DFT results

formula  symmetry  method  density of states within about 0.4 eV of the Fermi level [states/eV per atom]  spin polarisation near the Fermi level [%]  largest spin moment on one atom [μB]  expt.
L12 Mn3Ge  Pm-3m  r2SCAN  0.751  -31.89  3.225  ordered moment 0.87 μB (powder, for Mn, saturation magnetisation per Mn)